Simulation summary

[rev-vdW-DF2] alpha-tungsten monoboride: average volume per atom = 10.4 Å³ per atom; vs expt.: volume = 10.27 Å³/atom (diffraction)
[r²SCANh] CsNbB2O6 (space group Pmn21): average volume per atom = 14.7 Å³ per atom; vs expt.: volume = 14.58 Å³/atom (diffraction)
[r²SCAN] NdFeO3 (neodymium ferrite) (space group Pnma): average volume per atom = 11.8 Å³ per atom; vs expt.: volume = 11.82 Å³/atom (293 K, diffraction)
[GGA-PBE] SiI4 (tetraiodosilane) (space group Pa-3): calculated minimum direct energy gap = 2.81 eV
[DD-r²SCANH] CsHoZnTe3 (space group Cmcm), r2SCAN+rVV10 optimized structure (remark: 4f levels left out): calculated minimum direct energy gap = 2.55 eV; vs expt.: band gap = 2.12 eV (orthorhombic, approximate)
[rVV10] Li2CdGeS4 (space group Pmn21): cell parameter a = 7.854 Å, lattice constant b = 6.825 Å, lattice constant c = 6.445 Å; vs expt.: a = 7.737, b = 6.85, c = 6.369 Å (single crystal, 295 K, single-crystal X-ray diffraction, on the paper's own axes)
[HSE06 with spin-orbit coupling] m-gallium(II) telluride, r2SCAN+rVV10 optimized structure: calculated minimum direct energy gap = 1.64 eV; vs expt.: band gap = 1.8 eV (layered, 0 K)
[rVV10] Co3Sn2S2 (space group R-3m): magnetic moment = 0.14 μB per atom; vs expt.: saturation moment per atom = 0.1243 μB (powder, magnetisation)
[DD-r²SCANH with spin-orbit coupling] RuIn3 (space group P42/mnm), using the r²SCAN-relaxed structure: calculated band gap Eg = 0.55 eV
[r²SCAN] alpha-scandium: crystal cohesive energy = 4.02 eV per atom; vs expt.: cohesive energy = 93 kcal/mol (298 K)
[r²SCANh] Mg3Al2Si3O12 garnet: modulus of elasticity in shear (isotropic) = 95.8 GPa, isotropic Young's modulus = 244 GPa, orientation-averaged Poisson's ratio = 0.273, elastic tensor component C11 = 308 GPa, elastic tensor component C12 = 114 GPa, elastic tensor component C13 = 114 GPa; vs expt.: shear modulus = 92 GPa (pyrope garnet), Poisson's ratio = 0.28 (pyrope garnet), C11 = 296.2 GPa (garnet, Brillouin scattering), C12 = 117 GPa (pyrope, garnet, single crystal, 298 K)
[rVV10] LiCa3OsO6 (space group R-3c): calculated minimum direct energy gap = 0.87 eV
[r²SCAN+rVV10] hübnerite (manganese(II) tungstate): cell parameter a = 4.756 Å, lattice constant b = 5.717 Å, lattice constant c = 4.970 Å, β = 91.02 °; vs expt.: a = 4.823, b = 5.753, c = 4.992 Å (monoclinic wolframite, 1.5 K, diffraction, on the paper's own axes)
[BLYP] BaCuB2O5 (space group C2): cell parameter a = 6.553 Å, lattice constant b = 9.348 Å, lattice constant c = 4.211 Å, β = 96.70 °; vs expt.: a = 6.485, b = 9.165, c = 3.971 Å (on the paper's own axes)
[HSE] LaAu (space group Pnma): average volume per atom = 27.8 Å³ per atom
[MS2] Ca10Ge16B6O51 (space group Pba2): average volume per atom = 11.3 Å³ per atom
[rev-vdW-DF2] CrAs (space group Pnma): modulus of elasticity in shear (isotropic) = 73.4 GPa, isotropic Young's modulus = 175 GPa, orientation-averaged Poisson's ratio = 0.190, elastic tensor component C11 = 182 GPa, elastic tensor component C12 = 67.9 GPa, elastic tensor component C13 = 63.4 GPa
[vdW-DF-cx] orthorhombic tin(II) selenide (space group Pnma): enthalpy of formation = -0.45 eV per atom; vs expt.: formation enthalpy = -21.7 kcal/mol (298 K, hot-zone calorimetry)
[r²SCAN0] Re2C (space group P63/mmc): enthalpy of formation = -0.16 eV per atom
[optB86b-vdW] ThSi (space group Pnma): average volume per atom = 24.1 Å³ per atom; vs expt.: volume = 24.08 Å³/atom (diffraction)
[r²SCAN] zinc-blende cadmium(II) sulfide (space group F-43m): enthalpy of formation = -0.81 eV per atom; vs expt.: formation enthalpy = -147.6 kJ/mol (powder, 298 K, oxide melt drop solution calorimetry)
[rVV10] α-tellurium(IV) oxide: average volume per atom = 15.3 Å³ per atom; vs expt.: volume = 14.66 Å³/atom (diffraction)
[r²SCANh] rock-salt tin monotelluride (space group Fm-3m): cell parameter a = 6.370 Å; vs expt.: a = 6.313 Å (fcc, 298 K)
[revTPSS] full-Heusler Co2TiSi: cell parameter a = 5.688 Å; vs expt.: a = 5.744 Å (powder XRD)